Simulation summary

H-phase Ti2CS | LDA | volume per atom: 11.8 Å^3/atom; vs expt.: volume 12.49 Å³/atom (diffraction)